Calculations on BeHg3Se2Te2 [Pmm2] with rSCAN yield a reflectance at 589 nm of 32.16 %, a refractive index at 589 nm of 3.361, an extinction coefficient at 589 nm of 0.893, a refractive index at 193 nm of 1.823 and an extinction coefficient at 193 nm of 1.925.
With DFT (PBEsol), we obtain for Pb1 Sn2 Te4 Zn1 [Pmm2, orthorhombic] a reflectance at 589 nm of 66.39 %, a refractive index at 589 nm of 4.149, an extinction coefficient at 589 nm of 4.782, a refractive index at 193 nm of 1.204 and an extinction coefficient at 193 nm of 2.011.
With DFT (r2SCAN), we obtain for Co2N [P42/mnm] a reflectance at 589 nm of 60.83 % and a refractive index at 589 nm of 3.826.
With DFT (PBEsol), we obtain for MgPd3Cu2 [P-3m1] (+4.5% biaxial strain in the (10-10) plane) a reflectance at 589 nm of 59.19 %, a refractive index at 589 nm of 2.343, an extinction coefficient at 589 nm of 3.434 and an extinction coefficient at 193 nm of 1.372.
Calculations on BaF2 [P63/mmc] (at 16 GPa) with HSE06+BSE yield a reflectance at 589 nm of 7.738 %, a refractive index at 589 nm of 1.771, a refractive index at 193 nm of 2.027 and an extinction coefficient at 193 nm of 0.000. In experiments on BaF2 (Fm-3m) at ambient pressure, the refractive index is 1.4759 (at 546 nm, 293 K).
With DFT (PBEsol), we obtain for Al4 In2 P1 Sb5 [P3m1, trigonal] (on the lattice of In2Ga4PSb5) a reflectance at 589 nm of 41.62 %, a refractive index at 589 nm of 4.556, an extinction coefficient at 589 nm of 0.592, a refractive index at 193 nm of 0.806 and an extinction coefficient at 193 nm of 2.231.
Calculations on L12 TiPt3 (-3% uniaxial strain along [110]) with DFT (r2SCAN) yield a reflectance at 589 nm of 61.69 %, an extinction coefficient at 589 nm of 3.913, a refractive index at 193 nm of 1.239 and an extinction coefficient at 193 nm of 1.950.
Calculations on Cu1 Si2 V2 [P4/mbm, tetragonal] with HLE17 yield a reflectance at 589 nm of 45.99 %, a refractive index at 589 nm of 2.777, an extinction coefficient at 589 nm of 2.510, a refractive index at 193 nm of 1.958 and an extinction coefficient at 193 nm of 2.680.